Simulation summary

At the PET-MAD-S 1.6 (machine-learned potential) level, an atomically thin sheet of Ga2SeTe2 (remark: without LO-TO splitting) shows a highest optical phonon frequency at Γ of 228 1/cm. At the GFN1-xTB (tight binding) level, Ga3P2As in P3m1, No. 156 (+2.25% uniaxial strain along [0001], other dimensions held) (remark: without LO-TO splitting) shows a highest optical phonon frequency at Γ of 308 1/cm. At the DFT (PBE) level, bismuth antimonate (BiSbO4) in Cmmm, No. 65 (+1.6% uniaxial strain along [001]) (remark: without LO-TO splitting) shows a highest optical phonon frequency at Γ of 661 1/cm. In experiments on unstrained BiSbO4 (C2/c), the highest zone-centre phonon is 783 cm⁻¹ (powder, Raman). At the PET-OMat-S (machine-learned potential) level, ordered AlSb0.5As0.5 in R3m, No. 160 (-2.4% biaxial strain in the (0001) plane) (remark: without LO-TO splitting) shows a highest optical phonon frequency at Γ of 355 1/cm. According to GFN1-xTB (tight binding), NbMoSSe3 in P3m1 (remark: doubtful: it relaxed to a cell whose proportions differ from the given one's by over 8%; without LO-TO splitting) has a highest optical phonon frequency at Γ of 350 1/cm. According to SevenNet-l3i5 (machine-learned potential), GeSi3 in P3m1 (remark: without LO-TO splitting) has a highest optical phonon frequency at Γ of 421 1/cm. Experimentally, Si0.75Ge0.25 (diamond-type random alloy, Fd-3m) has a highest zone-centre phonon of 502 cm⁻¹ (film, 300 K, Raman scattering). At the PET-OMat-S (machine-learned potential) level, PbZr2Si3 in C2/m, No. 12 (remark: without LO-TO splitting) shows a highest optical phonon frequency at Γ of 375 1/cm. At the DFT (PBEsol) level, Sr2PbO4 in Pbam (remark: without LO-TO splitting) shows a highest optical phonon frequency at Γ of 513 1/cm. At the SevenNet-l3i5 (machine-learned potential) level, Zn5MgO6 in Cm, No. 8 (remark: without LO-TO splitting) shows a highest optical phonon frequency at Γ of 551 1/cm. At the PET-OMat-S (machine-learned potential) level, ordered RuGe0.25Si0.75 in R3, No. 146 (remark: without LO-TO splitting) shows a highest optical phonon frequency at Γ of 420 1/cm. According to DFT (PBEsol), CdAg2 in I4/mmm, No. 139 (-1.5% biaxial strain in the (001) plane) (remark: without LO-TO splitting) has a highest optical phonon frequency at Γ of 140 1/cm. At the rev-vdW-DF2 level, SnCuO2 in P4mm, No. 99 (remark: without LO-TO splitting) shows a highest optical phonon frequency at Γ of 521 1/cm. At the PET-OMat-S (machine-learned potential) level, InBNSb in R3m, No. 160 (remark: without LO-TO splitting) shows a highest optical phonon frequency at Γ of 861 1/cm. According to MEAM (force field), CoFeMn2 in Pmm2, No. 25 (remark: without LO-TO splitting) has a highest optical phonon frequency at Γ of 272 1/cm. At the DFT-LDA level, 1T-hafnium(IV) selenide (-3% biaxial strain in the (0001) plane, other dimensions held) (remark: without LO-TO splitting) shows a highest optical phonon frequency at Γ of 233 1/cm. According to GFN1-xTB (tight binding), SnSi3Ge4 in Amm2 (-2% biaxial strain in the (001) plane) (remark: without LO-TO splitting) has a highest optical phonon frequency at Γ of 350 1/cm. At the DFT (PBEsol) level, 3C-SiC in F-43m (+3% biaxial strain in the (001) plane) (remark: without LO-TO splitting) shows a highest optical phonon frequency at Γ of 756 1/cm. As measured, unstrained SiC (3C (zinc blende), F-43m) has a highest zone-centre phonon of 797.5 cm⁻¹ (292 K, FTIR reflectance). At the SevenNet-0 (machine-learned potential) level, B2 NiGa in Pm-3m (remark: without LO-TO splitting) shows a highest optical phonon frequency at Γ of 188 1/cm. At the DFT-LDA level, cubic BZO in Pm-3m, No. 221 (at 4.5 GPa) (remark: without LO-TO splitting) shows a highest optical phonon frequency at Γ of 558 1/cm. Measurements on BaZrO3 (cubic perovskite, Pm-3m) at ambient pressure find a highest zone-centre phonon of 520 cm⁻¹ (ceramic, IR spectroscopy). According to PET-OMat-S (machine-learned potential), RuCuSeTe in R3m, No. 160 (remark: without LO-TO splitting) has a highest optical phonon frequency at Γ of 173 1/cm. According to MACE-MPA-0 (machine-learned potential), Na4RuIrO6 in C2 (remark: without LO-TO splitting) has a highest optical phonon frequency at Γ of 474 1/cm. At the MACE-MPA-0 (machine-learned potential) level, NbMn3Na2O8 in R-3m, No. 166 (remark: not the ground state; without LO-TO splitting) shows a highest optical phonon frequency at Γ of 635 1/cm. At the MACE-MPA-0+D3(BJ) (machine-learned potential) level, BiTeCl in P63mc (-0.75% uniaxial strain along [0001]) (remark: without LO-TO splitting) shows a highest optical phonon frequency at Γ of 216 1/cm. At the DFT (PBEsol) level, Ba2ZrTiO6 in P4/mmm (remark: without LO-TO splitting) shows a highest optical phonon frequency at Γ of 694 1/cm.